Calculated properties

When Bi<sub>4</sub>O<sub>13</sub>Si<sub>3</sub>Sr (P6<sub>3</sub>, No. 173) (temperature: 300) is calculated with DFT (r2SCAN), the lattice thermal conductivity along the most conductive direction at 300 K (BTE, r2SCAN) is 1.00 W/(m K), the average LTC at 300 K excluding isotope scattering, from r2SCAN Boltzmann transport calculations is 0.94 W/(m K), the four-phonon scattering fraction for heat-carrying modes at 300 K from the Boltzmann transport equation with r2SCAN is 19.9 %, the thermal-conductivity-weighted median phonon mean free path at 300 K from r2SCAN BTE calculations is 6.4 nm, the a-axis lattice thermal conductivity at 300 K (r2SCAN, phonon BTE) is 1.00 W/(m K) and the lattice contribution to the thermal conductivity along b at 300 K (Boltzmann transport, r2SCAN meta-GGA) is 1.00 W/(m K).
We ran DFT (r2SCAN) on AlCs<sub>3</sub>O<sub>3</sub> (P2<sub>1</sub>/c, No. 14) (temperature: 300) and found that its lattice thermal conductivity along the most conductive direction at 300 K (BTE, r2SCAN) is 0.64 W/(m K), its average LTC at 300 K excluding isotope scattering, from r2SCAN Boltzmann transport calculations is 0.51 W/(m K), its four-phonon scattering fraction for heat-carrying modes at 300 K from the Boltzmann transport equation with r2SCAN is 18.1 %, its thermal-conductivity-weighted median phonon mean free path at 300 K from r2SCAN BTE calculations is 3.8 nm, its a-axis lattice thermal conductivity at 300 K (r2SCAN, phonon BTE) is 0.58 W/(m K) and its lattice contribution to the thermal conductivity along b at 300 K (Boltzmann transport, r2SCAN meta-GGA) is 0.41 W/(m K).
When Be<sub>4</sub>MgSe<sub>5</sub> (I-4, No. 82) (temperature: 300) is calculated with DFT (r2SCAN), the lattice thermal conductivity along the most conductive direction at 300 K (BTE, r2SCAN) is 28.44 W/(m K), the average LTC at 300 K excluding isotope scattering, from r2SCAN Boltzmann transport calculations is 33.97 W/(m K), the four-phonon scattering fraction for heat-carrying modes at 300 K from the Boltzmann transport equation with r2SCAN is 5.6 %, the thermal-conductivity-weighted median phonon mean free path at 300 K from r2SCAN BTE calculations is 179.9 nm, the a-axis lattice thermal conductivity at 300 K (r2SCAN, phonon BTE) is 28.12 W/(m K) and the lattice contribution to the thermal conductivity along b at 300 K (Boltzmann transport, r2SCAN meta-GGA) is 28.12 W/(m K).
We ran DFT (r2SCAN) on GaInTe<sub>5</sub> (I-4, No. 82) (temperature: 300) and found that its lattice thermal conductivity along the most conductive direction at 300 K (BTE, r2SCAN) is 2.75 W/(m K), its average LTC at 300 K excluding isotope scattering, from r2SCAN Boltzmann transport calculations is 2.03 W/(m K), its four-phonon scattering fraction for heat-carrying modes at 300 K from the Boltzmann transport equation with r2SCAN is 10.1 %, its thermal-conductivity-weighted median phonon mean free path at 300 K from r2SCAN BTE calculations is 52.3 nm, its a-axis lattice thermal conductivity at 300 K (r2SCAN, phonon BTE) is 1.64 W/(m K) and its lattice contribution to the thermal conductivity along b at 300 K (Boltzmann transport, r2SCAN meta-GGA) is 1.64 W/(m K).
When BO<sub>4</sub>Ta (I4<sub>1</sub>/amd, No. 141) (temperature: 300) is calculated with DFT (r2SCAN), the lattice thermal conductivity along the most conductive direction at 300 K (BTE, r2SCAN) is 52.17 W/(m K), the average LTC at 300 K excluding isotope scattering, from r2SCAN Boltzmann transport calculations is 46.31 W/(m K), the four-phonon scattering fraction for heat-carrying modes at 300 K from the Boltzmann transport equation with r2SCAN is 2.2 %, the thermal-conductivity-weighted median phonon mean free path at 300 K from r2SCAN BTE calculations is 191.0 nm, the a-axis lattice thermal conductivity at 300 K (r2SCAN, phonon BTE) is 43.13 W/(m K) and the lattice contribution to the thermal conductivity along b at 300 K (Boltzmann transport, r2SCAN meta-GGA) is 43.13 W/(m K).
We ran DFT (r2SCAN) on Al<sub>2</sub>BeN<sub>4</sub>Si (I-42m, No. 121) and found that its lattice thermal conductivity along the most conductive direction at 300 K (BTE, r2SCAN) is 118.49 W/(m K).
When SSn (Ama2, No. 40) (temperature: 300) is calculated with r2SCAN+rVV10, the lattice thermal conductivity along the most conductive direction at 300 K (BTE, r2SCAN) is 2.18 W/(m K), the average LTC at 300 K excluding isotope scattering, from r2SCAN Boltzmann transport calculations is 1.57 W/(m K), the four-phonon scattering fraction for heat-carrying modes at 300 K from the Boltzmann transport equation with r2SCAN is 12.4 %, the thermal-conductivity-weighted median phonon mean free path at 300 K from r2SCAN BTE calculations is 6.8 nm, the a-axis lattice thermal conductivity at 300 K (r2SCAN, phonon BTE) is 2.18 W/(m K) and the lattice contribution to the thermal conductivity along b at 300 K (Boltzmann transport, r2SCAN meta-GGA) is 0.84 W/(m K). In experiments on SSn (Pnma), the thermal conductivity is 1.23 W/(m K) (polycrystal, 295 K, less the electrons' part, laser flash).
When chalcopyrite MgSiP2 (I-42d) (temperature: 300) is calculated with r2SCAN+rVV10, the lattice thermal conductivity along the most conductive direction at 300 K (BTE, r2SCAN) is 25.90 W/(m K), the average LTC at 300 K excluding isotope scattering, from r2SCAN Boltzmann transport calculations is 26.12 W/(m K), the four-phonon scattering fraction for heat-carrying modes at 300 K from the Boltzmann transport equation with r2SCAN is 6.9 %, the thermal-conductivity-weighted median phonon mean free path at 300 K from r2SCAN BTE calculations is 183.5 nm, the a-axis lattice thermal conductivity at 300 K (r2SCAN, phonon BTE) is 25.90 W/(m K) and the lattice contribution to the thermal conductivity along b at 300 K (Boltzmann transport, r2SCAN meta-GGA) is 25.90 W/(m K).
When MgCo2O4 (Fd-3m) (temperature: 300, grain: 1000) is calculated with DFT (r2SCAN), the lattice thermal conductivity along the most conductive direction at 300 K (BTE, r2SCAN) is 64.30 W/(m K), the average LTC at 300 K excluding isotope scattering, from r2SCAN Boltzmann transport calculations is 65.06 W/(m K), the four-phonon scattering fraction for heat-carrying modes at 300 K from the Boltzmann transport equation with r2SCAN is 1.9 %, the thermal-conductivity-weighted median phonon mean free path at 300 K from r2SCAN BTE calculations is 199.1 nm, the a-axis lattice thermal conductivity at 300 K (r2SCAN, phonon BTE) is 64.30 W/(m K) and the lattice contribution to the thermal conductivity along b at 300 K (Boltzmann transport, r2SCAN meta-GGA) is 64.30 W/(m K).
We ran DFT (r2SCAN) on CuF<sub>5</sub>V (C2/c, No. 15) (temperature: 300) (remark: without scattering by spins) and found that its lattice thermal conductivity along the most conductive direction at 300 K (BTE, r2SCAN) is 4.26 W/(m K), its average LTC at 300 K excluding isotope scattering, from r2SCAN Boltzmann transport calculations is 3.22 W/(m K), its a-axis lattice thermal conductivity at 300 K (r2SCAN, phonon BTE) is 1.83 W/(m K), its lattice contribution to the thermal conductivity along b at 300 K (Boltzmann transport, r2SCAN meta-GGA) is 3.60 W/(m K) and its phonon thermal conductivity along the c axis at 300 K from r2SCAN Boltzmann transport calculations is 3.11 W/(m K).
We ran r2SCAN+rVV10 on Cu2ZnGe5P8 (P-4) (temperature: 300) and found that its lattice thermal conductivity along the most conductive direction at 300 K (BTE, r2SCAN) is 41.75 W/(m K), its average LTC at 300 K excluding isotope scattering, from r2SCAN Boltzmann transport calculations is 44.69 W/(m K), its four-phonon scattering fraction for heat-carrying modes at 300 K from the Boltzmann transport equation with r2SCAN is 10.0 %, its thermal-conductivity-weighted median phonon mean free path at 300 K from r2SCAN BTE calculations is 352.8 nm, its a-axis lattice thermal conductivity at 300 K (r2SCAN, phonon BTE) is 41.75 W/(m K) and its lattice contribution to the thermal conductivity along b at 300 K (Boltzmann transport, r2SCAN meta-GGA) is 41.75 W/(m K).
We ran r2SCAN+rVV10 on ordered NaIn<sub>0.5</sub>Al<sub>0.5</sub>Sn<sub>2</sub> (Cc, No. 9) (temperature: 300) and found that its lattice thermal conductivity along the most conductive direction at 300 K (BTE, r2SCAN) is 0.75 W/(m K), its average LTC at 300 K excluding isotope scattering, from r2SCAN Boltzmann transport calculations is 0.66 W/(m K), its four-phonon scattering fraction for heat-carrying modes at 300 K from the Boltzmann transport equation with r2SCAN is 18.1 %, its thermal-conductivity-weighted median phonon mean free path at 300 K from r2SCAN BTE calculations is 18.6 nm, its a-axis lattice thermal conductivity at 300 K (r2SCAN, phonon BTE) is 0.74 W/(m K) and its lattice contribution to the thermal conductivity along b at 300 K (Boltzmann transport, r2SCAN meta-GGA) is 0.67 W/(m K).
We ran DFT (r2SCAN) on ordered CuGa<sub>0.5</sub>Al<sub>0.5</sub>Se<sub>2</sub> (I-42m, No. 121) (temperature: 300) and found that its lattice thermal conductivity along the most conductive direction at 300 K (BTE, r2SCAN) is 7.69 W/(m K), its average LTC at 300 K excluding isotope scattering, from r2SCAN Boltzmann transport calculations is 7.29 W/(m K), its four-phonon scattering fraction for heat-carrying modes at 300 K from the Boltzmann transport equation with r2SCAN is 15.7 %, its thermal-conductivity-weighted median phonon mean free path at 300 K from r2SCAN BTE calculations is 163.0 nm, its a-axis lattice thermal conductivity at 300 K (r2SCAN, phonon BTE) is 7.69 W/(m K) and its lattice contribution to the thermal conductivity along b at 300 K (Boltzmann transport, r2SCAN meta-GGA) is 7.69 W/(m K).
We ran r2SCAN+rVV10 on CdTe<sub>2</sub> (Pa-3, No. 205) (temperature: 300) and found that its lattice thermal conductivity along the most conductive direction at 300 K (BTE, r2SCAN) is 0.78 W/(m K), its average LTC at 300 K excluding isotope scattering, from r2SCAN Boltzmann transport calculations is 0.79 W/(m K), its four-phonon scattering fraction for heat-carrying modes at 300 K from the Boltzmann transport equation with r2SCAN is 13.1 %, its thermal-conductivity-weighted median phonon mean free path at 300 K from r2SCAN BTE calculations is 16.7 nm, its a-axis lattice thermal conductivity at 300 K (r2SCAN, phonon BTE) is 0.78 W/(m K) and its lattice contribution to the thermal conductivity along b at 300 K (Boltzmann transport, r2SCAN meta-GGA) is 0.78 W/(m K).
When wurtzite AsGa (P6<sub>3</sub>mc, No. 186) (temperature: 300) is calculated with r2SCAN+rVV10, the lattice thermal conductivity along the most conductive direction at 300 K (BTE, r2SCAN) is 39.42 W/(m K), the average LTC at 300 K excluding isotope scattering, from r2SCAN Boltzmann transport calculations is 39.68 W/(m K), the four-phonon scattering fraction for heat-carrying modes at 300 K from the Boltzmann transport equation with r2SCAN is 10.6 %, the thermal-conductivity-weighted median phonon mean free path at 300 K from r2SCAN BTE calculations is 166.9 nm, the a-axis lattice thermal conductivity at 300 K (r2SCAN, phonon BTE) is 39.42 W/(m K) and the lattice contribution to the thermal conductivity along b at 300 K (Boltzmann transport, r2SCAN meta-GGA) is 39.42 W/(m K). Experimentally, AsGa (zincblende, F-43m) has a thermal conductivity of 44 W/(m K) (298 K).
We ran DFT (r2SCAN) on Rb<sub>2</sub>Sb<sub>6</sub>Sn<sub>2</sub>Zn<sub>3</sub> (I-43m, No. 217) (temperature: 300) and found that its lattice thermal conductivity along the most conductive direction at 300 K (BTE, r2SCAN) is 1.12 W/(m K), its four-phonon scattering fraction for heat-carrying modes at 300 K from the Boltzmann transport equation with r2SCAN is 9.7 %, its thermal-conductivity-weighted median phonon mean free path at 300 K from r2SCAN BTE calculations is 40.5 nm, its a-axis lattice thermal conductivity at 300 K (r2SCAN, phonon BTE) is 1.12 W/(m K), its lattice contribution to the thermal conductivity along b at 300 K (Boltzmann transport, r2SCAN meta-GGA) is 1.12 W/(m K) and its phonon thermal conductivity along the c axis at 300 K from r2SCAN Boltzmann transport calculations is 1.12 W/(m K).